When Ti (Fm-3m, cubic) is calculated with DFT (PBEsol), the mean atomic volume is 16.6 Å^3/atom. Experimentally, Ti (P63/mmc) has a volume of 17.64 Å³/atom (diffraction). We ran PET-OMat-S (machine-learned potential) on Co2NiAgAl4 (Pmmm) (-0.5% uniaxial strain along [100]) and found that its mean atomic volume is 12.9 Å^3/atom. We ran SevenNet-l3i5 (machine-learned potential) on AlGe2TaO6 (Fm-3m, cubic) and found that its mean atomic volume is 11.5 Å^3/atom. When calcium lanthanum palladium germanide (CaLaPd4Ge4) (C2/m, monoclinic) (uniaxial [010] strain of -1.5%) is calculated with DFT (PBEsol), the mean atomic volume is 18.7 Å^3/atom. We ran SCAN on Cd2SeTe (R3m, rhombohedral) and found that its mean atomic volume is 31.4 Å^3/atom. We ran PET-OMat-S (machine-learned potential) on B2 RuAl (Pm-3m) (at 4 GPa) and found that its mean atomic volume is 13.3 Å^3/atom. In experiments on RuAl (Pm-3m) at ambient pressure, the volume is 13.39 Å³/atom (diffraction). When tin silicide (Sn2Si3) (Cm, monoclinic) (+2% (001) biaxial strain) is calculated with SevenNet-0 (machine-learned potential), the mean atomic volume is 26.3 Å^3/atom. We ran DFT (PBE) on PdNiGe2 (P21/m) (+4.5% biaxial strain in the (010) plane) and found that its mean atomic volume is 15.5 Å^3/atom. When In (I4/mmm, tetragonal) is calculated with PET-OMAD-S (machine-learned potential) (remark: doubtful), the mean atomic volume is 25.6 Å^3/atom. Measurements on it find a volume of 25.49 Å³/atom (diffraction). We ran r2SCAN+rVV10 on ruthenium nickel silicide (RuNi3Si8) (C2/m, monoclinic) and found that its mean atomic volume is 13.3 Å^3/atom. We ran PET-OMat-S (machine-learned potential) on Li2AgSn intermetallic (F-43m, cubic) and found that its mean atomic volume is 17.9 Å^3/atom. In the lab, it shows a volume of 17.58 Å³/atom (diffraction). When Hf3N2 (R3m) (-1.6% biaxial strain in the (10-10) plane) is calculated with DFT (PBEsol), the mean atomic volume is 13.4 Å^3/atom. We ran DFT (PBEsol) on cerium ruthenium platinum boride (Ce2Ru3Pt3B4) (P6/mmm, hexagonal) (uniaxial [0001] strain of +1.5%) and found that its mean atomic volume is 13.5 Å^3/atom. We ran DFT (PBE) on Ca6SiGeO2 (Imm2) (+2.4% uniaxial strain along [100]) and found that its mean atomic volume is 21.6 Å^3/atom. We ran PW91 on SnB2CGe (Ima2) (at 9 GPa) (remark: doubtful: this method may have relaxed the cell to another structure than the given one) and found that its mean atomic volume is 13.8 Å^3/atom. We ran MACE-MPA-0 (machine-learned potential) on Pb2HfTiO6 (P4/mmm) and found that its mean atomic volume is 13.5 Å^3/atom. We ran DFT-LDA on cadmium copper oxide (CdCuO2) (P-4m2, tetragonal) and found that its mean atomic volume is 11.3 Å^3/atom. We ran PBE+D3(BJ) on Mg2Br3I (P3m1, trigonal) and found that its mean atomic volume is 28.1 Å^3/atom. When WZ GaAs is calculated with DFT (r2SCAN), the mean atomic volume is 22.9 Å^3/atom. Experiment gives GaAs (F-43m) a volume of 22.59 Å³/atom (diffraction). When HfPtSe4 (P2/m) is calculated with PET-OMat-S+D3(BJ) (machine-learned potential), the mean atomic volume is 22.6 Å^3/atom. When W3Ag (P2/m) is calculated with DFT (PBE), the mean atomic volume is 16.4 Å^3/atom. When zinc blende GaSb is calculated with PET-OMat-S (machine-learned potential), the mean atomic volume is 30.0 Å^3/atom. When MgLu intermetallic (Pm-3m, cubic) is calculated with PET-OMAD-S (machine-learned potential), the mean atomic volume is 24.6 Å^3/atom. Measurements on it find a volume of 25.89 Å³/atom (diffraction). When Sn2CGe (P-4m2, tetragonal) is calculated with DFT (r2SCAN), the mean atomic volume is 21.9 Å^3/atom. We ran DFT-LDA on fcc Pd and found that its mean atomic volume is 14.2 Å^3/atom. In experiments on it, the volume is 14.75 Å³/atom (diffraction). We ran PBE+D3(BJ) on W3SnS8 (Imm2) and found that its mean atomic volume is 18.7 Å^3/atom. We ran DFT (PBEsol) on LaCoAl4 intermetallic (Pmma, orthorhombic) (uniaxial [001] strain of -1.6%) and found that its mean atomic volume is 17.6 Å^3/atom. In experiments on unstrained LaCoAl4 (Pmma), the volume is 18.40 Å³/atom (diffraction). When indium gallium phosphide (In2GaP3) (P3m1, trigonal) (+0.5% (0001) biaxial strain) is calculated with DFT (PBEsol), the mean atomic volume is 23.8 Å^3/atom. When Zr3MoSi4 (Pm) is calculated with DFT (PBE), the mean atomic volume is 16.8 Å^3/atom. We ran SevenNet-0+D3(BJ) (machine-learned potential) on bismuth tantalum oxide (Bi3TaO7) (P-1, triclinic) and found that its mean atomic volume is 14.8 Å^3/atom. When 3C-Ag is calculated with DFT (PBEsol), the mean atomic volume is 16.6 Å^3/atom. In experiments on it, the volume is 17.06 Å³/atom (diffraction). When magnesium zinc oxide (MgZn4O5) (Cm, monoclinic) (+1% (100) biaxial strain) is calculated with rigid-ion Morse (force field), the mean atomic volume is 11.8 Å^3/atom.